Computed values

As measured, unstrained Mn3N2 (I4/mmm) has an ordered moment of 3.4 μB (for Mn, 11 K, neutron powder diffraction). According to HSE06, eta-manganese(II) nitride (-1.5% biaxial strain in the (001) plane) has a density of states within about 0.4 eV of the Fermi level of 0.158 states/eV per atom, a highest zone-centre vibration of the computed cell of 634.1 cm⁻¹, a largest spin moment on one atom of 3.900 μB, an energy relative to the unstrained cell of 5.226 meV/atom and a mean in-plane stress, positive in tension of -4.501 GPa.
At the r2SCAN level, NiPt3Al (space group Cm, No. 8) shows a density of states within about 0.4 eV of the Fermi level of 0.949 states/eV per atom, a highest zone-centre vibration of the computed cell of 307.3 cm⁻¹ and an energy of mixing from Ni4Al and Pt4Al in the I4/m structure of -58.85 meV/atom.
According to PBEsol, ZrW2AlC2 (space group P63/mmc, No. 194) (on the lattice of ZrTa2AlC2) has a density of states within about 0.4 eV of the Fermi level of 0.502 states/eV per atom.
At the BLYP level, MgMo2O4 (space group Fd-3m, No. 227) (at 9 GPa) shows a density of states within about 0.4 eV of the Fermi level of 0.498 states/eV per atom.